LaRuIrB2 (I-4m2); mBEEF; atomic volume 15.5 Å3/atom
tetragonal Pd1 Ti1 (P4/mmm); DFT-LDA; DOS within ~0.4 eV of E_F 1.299 states/eV per atom
SrS2O6 (R3); MACE-MPA-0+D3(BJ) (machine-learned potential); G_Hill 6.28 GPa; Young's modulus E in the Hill approximation 16.84 GPa; C11 43.46 GPa; C12 27.39 GPa; C13 5.04 GPa; C33 19.78 GPa
orthorhombic Hf1 O6 Pb2 Ti1 (Imm2); HSE; frequency of the lowest Γ-point optical mode (negative values denote imaginary frequencies) 39.56 cm^-1
TiAl3-type Pd3In (I4/mmm), at a pressure of 5 GPa; r²SCAN; cell parameter a 4.081 Å; unit-cell edge length c 7.460 Å; theoretical density 11.60 g/cm³; average distance from each atom to its closest neighbor 2.764 Å; smallest first-neighbour distance of palladium 2.764 Å; longest Pd bond length in the first coordination shell 2.886 Å; vs measured: Pd3In (I4/mmm) at ambient pressure: a = 4.1, c = 7.476 Å
W (Im-3m); GGA-PBEsol; e-ph coupling constant 0.299; electronic mean free path at room temperature 17.29 nm; vs measured: electron–phonon coupling constant = 0.25 (bcc)
hexagonal Ga1 Mg1 (P-6m2); GGA-PBEsol (remark: without LO-TO splitting); highest optical phonon frequency at Γ 264 cm^-1
monoclinic As1 S3 Zn1 (C2/m), +1.5% biaxial strain parallel to (001); MN15-L; calculated minimum direct band gap 2.668 eV
tetragonal Cu3 Rh2 (I4/mmm), at a pressure of 16 GPa; HSE; calculated VBM–CBM gap 0.00 eV
tetragonal Hf3 O8 Sn1 (I-42m), +1.2% biaxial strain parallel to (001); r²SCAN; atomic volume 11.4 Å3/atom
tetragonal Hg2 Se2 Te1 Zn1 (I-4m2); GGA-PBEsol; C44 20.44 GPa; VRH Poisson's ratio 0.360; longitudinal sound speed in the polycrystalline material 3.138 km s⁻¹; transverse sound velocity v_t of the polycrystalline aggregate 1.468 km s⁻¹; elastic Debye temperature θ_D 161.5 K
cubic Cd1 Pd2 Zr1 (Fm-3m); GGA-PBEsol; formation enthalpy -0.60 eV per atom
trigonal Al1 B1 P2 (P3m1), at a pressure of 6 GPa; HSE12; atomic volume 15.0 Å3/atom
cubic Cd1 Pt1 Sn1 (F-43m); PET-MAD-S 1.6 (machine-learned potential); formation enthalpy -0.43 eV per atom
tetragonal Ge2 Ta1 (P4/nmm); r²SCAN; theoretical density 10.69 g/cm³; average distance from each atom to its closest neighbor 2.664 Å; cell parameter a 3.545 Å; unit-cell edge length c 8.065 Å; min. NN distance for Ta 2.729 Å; vs measured: Ge2 Ta1 (CrSi2 type, P6222): density = 11.28 g/cm³ (pycnometric)
Zr3Pt3Ge2C (I-4m2); mBEEF; atomic volume 18.2 Å3/atom